DFT results

- dicalcium ruthenate in Cmce, No. 64, P = 8 GPa: r2SCAN distance from oxygen to the furthest atom in its first coordination sphere 2.232 angstrom, ΔV/V_0 -4.558 %
- ScSrS2 in Imma, No. 74, ordered, space group C2/m: PET-OMat-S (machine-learned potential) Voigt–Reuss–Hill shear modulus 42.18 GPa, Young's modulus E in the Hill approximation 104.6 GPa, highest Gamma-point phonon wavenumber of the calculated cell 315.4 cm⁻¹, energy difference ΔE with respect to the R-3m ordered configuration 72.50 meV/atom, Poisson's ratio ν_H in the Hill approximation 0.240, v_L (polycrystal) 5.799 km/s
- RuCaBa2Se6 in I4/m, No. 87: HSE06 largest single-site spin moment (m_max) 0.000 Bohr magnetons
- CdCaO2 in P4/mmm, No. 123: HSE06 computed direct band gap 2.700 eV [observed: Cd0.5Ca0.5O (alloy, Fm-3m): optical gap 2.83 eV]
- Cd5Mg2STe6 in Cm, No. 8, uniaxial strain ∥ [010]: -1%: PBEsol cell volume per atom 32.0 A^3/atom
- Cr3V2 in I4/mmm, No. 139: r2SCAN (remark: doubtful: the reference from which the result counts may be unsound) E_f 0.07 eV per atom
- CuNi9Fe2 in P4/mmm, No. 123: PET-OMat-S (machine-learned potential) wavenumber of the lowest-lying optical phonon at the Brillouin zone centre (negative if imaginary) 110.7 cm⁻¹
- PtPdV6 in Pm-3, No. 200: MACE-MPA-0 (machine-learned potential) E_f -0.28 eV per atom
- TiP-type HfAs: PBEsol electronic density of states near the Fermi level (within about 0.2 eV) 0.270 states/eV per atom
- Ga3In4P6Sb in R3m, No. 160: HSE06 (remark: doubtful: it includes the strain energy of another functional's geometry) E_f -0.33 eV per atom
- Bi2Sc6P in P-62m, No. 189: SCAN+rVV10 electronic density of states near the Fermi level (within about 0.2 eV) 1.135 states/eV per atom
- Ni3CoSe4 in P-43m, No. 215: PBEsol electronic density of states near the Fermi level (within about 0.2 eV) 0.763 states/eV per atom, degree of spin polarisation around E_F 31.34 %, Voigt–Reuss–Hill shear modulus 20.55 GPa, Young's modulus E in the Hill approximation 54.21 GPa, elastic constant C11 83.91 GPa, elastic constant C12 32.84 GPa
- Ir2Ca3Sr2 in C2/m, No. 12: mBEEF cell volume per atom 30.4 A^3/atom
- Au3V in Pm-3m, No. 221: HSE06 (remark: without LO-TO splitting) highest Γ-point phonon frequency 169 cm⁻¹
- Zn2SnCdO4 in Pmm2, No. 25: PBEsol E_f -1.04 eV per atom
- SnGe3Si6 in R3m, No. 160: MACE-MPA-0 (machine-learned potential) bulk elastic modulus 74 GPa
- K2CaSe2 in P-3m1, No. 164, under biaxial strain of +1.6% in the (10-10) plane: LDA (remark: doubtful) hole effective mass (harmonic mean over directions) 2.242 mₑ
- Cu5Fe in Cmmm: PBEsol bulk elastic modulus 168 GPa
- Ga2ZnMg6 in P-62m, No. 189: PBEsol bulk elastic modulus 48 GPa
- Ni2Pd2TiZr2As4 in Pm, No. 6: LAK computed E_gap 0.00 eV
- D03 GaMn3, under biaxial strain of +1% in the (111) plane: PBEsol cell volume per atom 11.8 A^3/atom
- Nb4O5 in I4/m: MACE-MPA-0 (machine-learned potential) (remark: without LO-TO splitting) highest Γ-point phonon frequency 456 cm⁻¹
- La8As2Te4SeS in C2/m, No. 12: PBEsol bulk elastic modulus 68 GPa
- F in R-3m, at 8 GPa: LDA (remark: doubtful) hole effective mass (harmonic mean over directions) 2.520 mₑ
- wolframite indium tantalate in P2/c, No. 13: HSE06 threshold energy for strong absorption (10 per micrometer) 5.691 eV, reflectance (589 nm) 12.20 %, n(589 nm) 2.074, k at 589 nm 0.000, n(193 nm) 3.135, k at 193 nm 0.752
- LaZrC2 in R-3m: PBEsol electronic density of states near the Fermi level (within about 0.2 eV) 0.652 states/eV per atom, mean Fermi velocity ⟨v_F⟩ 4.058 10⁵ m/s
- Ni4CoMn3 in P4/mmm, No. 123: PBEsol cell volume per atom 10.5 A^3/atom
- Bi4As3Se in Pm, No. 6: LDA cell volume per atom 26.8 A^3/atom
- Cd3Be3SeTe5 in P3m1, No. 156: MACE-MPA-0 (machine-learned potential) bulk elastic modulus 49 GPa
- PuNaCO5 in P6_3/mmc, No. 194: r2SCAN cell volume per atom 12.7 A^3/atom
- In5AsSb4 in R3m: r2SCAN E_f -0.26 eV per atom
- Al8Ag2Ni2W3Ru in Fmmm, No. 69: PBEsol cell volume per atom 14.2 A^3/atom